Computed values

formula; symmetry; system; functional; remark; result; measured
Sr₃GeBr₂; Immm; -; r2SCAN+rVV10; -; "G-modulus 17 GPa; Young's modulus E 42 GPa"; -
CaSi₂Sb; P2₁/m; -; DFT (r2SCAN); -; volume per atom 26.1 A^3/atom; -
SrY₃Cu₄O₈; R3̄m; -; DFT (r2SCAN); -; "maximum local magnetic moment 0.18 μB; magnetisation μ0M 0.05 T; unsigned degree of spin polarisation at EF 97 %; magnetic energy difference ΔE = E_other − EFM (lowest-energy other order) 4 meV per magnetic atom"; -
LiMn2Pd3; P2/m; -; DFT (r2SCAN); -; volume per atom 14.4 A^3/atom; -
CoMoF₇; Imma; -; HSE06+D3; -; ΔHf -2.48 eV atom⁻¹; -
CoAl2; Pnma; -; DFT (r2SCAN); the magnetic order is undecided; "maximum local magnetic moment 0.47 μB; magnetisation μ0M 0.14 T; unsigned degree of spin polarisation at EF 31 %; magnetic energy difference ΔE = E_other − EFM (lowest-energy other order) 4 meV per magnetic atom"; -
Sr₃Ca₂O₅; P2₁/m; -; DFT (r2SCAN); -; total magnetic moment per atom 0.00 μ_B/atom; -
KGd₄H₃Br₈; Pm; -; hybrid DFT (HSE06); -; theoretical VBM–CBM gap 1.08 eV; -
Zn₂OTe; P4₁2₁2; -; r2SCAN+rVV10; -; theoretical VBM–CBM gap 0.70 eV; -
Li₄Ni₃Pd₃Nb₂O₁₆; P1; -; r2SCAN+U; -; "maximum local magnetic moment 1.68 μB; magnetisation μ0M 0.00 T; magnetic energy difference ΔE = E_other − EFM (lowest-energy other order) -2 meV per magnetic atom"; -
BiMnO₃ (bismuth manganese trioxide); P6₃cm; -; r2SCAN+rVV10; the magnetic order is undecided; "maximum local magnetic moment 3.18 μB; magnetisation μ0M 0.23 T; magnetic energy difference ΔE = E_other − EFM (lowest-energy other order) -32 meV per magnetic atom"; "BiMnO3 (monoclinic perovskite, C2): ordered moment 3.2 μB (for Mn, 20 K, neutron powder diffraction); BiMnO3 (monoclinic perovskite, C2/c): saturation moment per atom 0.72 μB"
Li₄Cd₂InVS₈; P2; -; DFT (r2SCAN); -; volume per atom 22.4 A^3/atom; -
Ca₂Y₃Co₅C₅; P4̄; -; DFT (r2SCAN); -; "mass per unit volume 4.97 g/cm^3; cohesive energy (E_coh) 5.41 eV atom⁻¹; N(EF) 0.572 per eV per atom"; -
Fe₄Rh; I4/m; double counting: fixed, bands: pbesol, kelvin: 600; PBEsol+DMFT at 600 K with a fixed double counting, paramagnetic; -; "paramagnetic DMFT band gap 0.0 eV; DMFT long-time local moment along one axis in the paramagnetic state, maximum over sites 2.22 μB; maximum DMFT instantaneous local moment √⟨m_z²⟩ 2.59 μB"; -
Sn₃O₅; Pmn2₁; -; r2SCAN+rVV10; -; ΔHf -1.80 eV atom⁻¹; -
HfSi₆; Cmcm; -; DFT (r2SCAN); -; ΔHf -0.08 eV atom⁻¹; -
C₁₂H₈N₄S₂; P2₁/c; -; HSE06+D3; -; ΔHf 0.15 eV atom⁻¹; -
K₄Na₂Co₂O₅; P4₂/mnm; -; r2SCAN+U; -; volume per atom 18.2 A^3/atom; -
BaCl₂ (barium dichloride); I4₁/amd; (1 1 2) slab; r2SCAN+rVV10; perhaps lowered by a distortion; surface energy γ 0.26 J m⁻²; -
Ga (elemental gallium); Immm; -; PET-MAD, harmonic, on a structure that the potential relaxed and DFT didn't; -; "frequency of the softest zone-centre optic mode with a machine-learning interatomic potential (negative when imaginary) 85 cm^-1; ω_max(Γ) (MLIP, no LO-TO splitting) 243 cm^-1; minimum phonon frequency over cell-doubling q-points with a machine-learned interatomic potential (negative values denote imaginary frequencies) 41 cm^-1; most negative phonon frequency (MLIP, 0 if no imaginary modes) 0 cm^-1; highest phonon frequency from a machine-learned interatomic potential 243 cm^-1; average phonon frequency from a machine-learning interatomic potential 136 cm^-1"; Ga (Cmce): highest zone-centre phonon 246 cm⁻¹ (Raman scattering)
TiV₂O₄; Pnma; -; r2SCAN+U, by a search for non-collinear orders; -; total magnetic moment allowing for noncollinear order 0.00 μB per formula unit; -
Mg₃Ru₂In₅; I4₁32; -; DFT (r2SCAN); -; total magnetic moment per atom 0.00 μ_B/atom; -
Cs₂LiCl₃; Pnma; -; r2SCAN0; -; ΔHf -2.23 eV atom⁻¹; -
K₂Ba₃Nb₂Re₂O₁₃; I4/mmm; -; DFT (r2SCAN); -; total magnetic moment per atom 0.00 μ_B/atom; -